[r2SCAN+rVV10] ScHf5CuTe2 (space group Amm2): shear modulus = 66 GPa, Young's modulus = 167 GPa
[r2SCAN+U] Cr2O3 (space group R-3c): largest atomic moment = 2.40 μB, magnetisation = 0.00 T, lead of parallel spins over the best other order = -46 meV per magnetic atom [observed: ordered moment 2.8 μB (corundum, for Cr, neutron diffraction)]
[r2SCAN+U] YCr(BO3)2 (space group R-3) (remark: the magnetic order is undecided): largest atomic moment = 2.48 μB, magnetisation = 0.34 T, lead of parallel spins over the best other order = 0.0 meV per magnetic atom
[HSE06] Sr2Pb3Si3O11 (space group P-6): calculated least direct gap = 4.18 eV, calculated band gap with spin-orbit coupling = 4.06 eV
[r2SCAN] MgBe3O4 (space group Pmn21): magnetic moment = 0.00 μB/atom
[r2SCAN+rVV10] Mg2InSbTe2 (11-20) surface (space group P3m1): surface energy = 0.51 J/m2
[r2SCAN, with independent particles] TaNbMoSi6 (space group C222): film's extinction coefficient k at 365 nm = 2.48, film's refractive index n at 365 nm = 4.03
[r2SCAN] VRuSi (space group P63/mmc): highest vibration at Γ, without the longitudinal shift = 366 cm⁻¹, bulk modulus under hydrostatic pressure = 226 GPa
[r2SCAN] HgBe3Br8 (space group Cc): magnetic moment = 0.00 μB/atom
[r2SCAN, from the Fermi surface] VW3 (space group Fm-3m): mean plasma frequency = 6.88 eV
[Slack's formula on r2SCAN's elastic constants] K6NaGeVO8 (space group P21): lattice thermal conductivity at 300 K by Slack's formula = 0.6 W/(m K)
[r2SCAN+rVV10] Ge3Te2Se (100) surface (space group Pnma): surface energy = 0.24 J/m2
[r2SCAN] Sc2ZnB6 (space group Pbam): formation energy = -0.58 eV/atom
[r2SCAN+U] NiCoO3 (space group P-1): largest atomic moment = 1.61 μB, magnetisation = 0.00 T, lead of parallel spins over the best other order = -18.5 meV per magnetic atom
[r2SCAN] BeGeN2 (100) surface (space group Pna21): surface energy = 2.19 J/m2
[r2SCAN] Rb5AlO4 (space group Pca21): formation energy = -1.77 eV/atom
[r2SCAN+rVV10] Cs6Cd6Te11 (space group P1): formation energy = -0.86 eV/atom
[r2SCAN] LaOBr (space group P4/nmm): static dielectric constant = 14.6 [observed: LaOBr (tetragonal layered, P4/nmm): static permittivity 9 (nanostructure, along c, 300 K, Dirac point shift in dual-gated graphene field-effect devices)]
[r2SCAN+U] NiCrO4 (space group Cmcm): bulk modulus = 85 GPa
[r2SCAN] Ti8N7 (space group P4332): formation energy = -1.88 eV/atom
[r2SCAN] MgTa3B8 (space group P6/mmm): formation energy = -0.63 eV/atom
[r2SCAN] RuTa2O6 (110) surface (space group P42/mnm): work function = 5.47 eV
[PBEsol] Sc2RhIr (111) surface (space group P4/mmm): work function = 4.11 eV
[HSE06] Bi3NbO7 (space group P21): static dielectric constant = 41.0 [observed: Bi3NbO7 (phase not stated): static permittivity 91 (ceramic, microwave frequency)]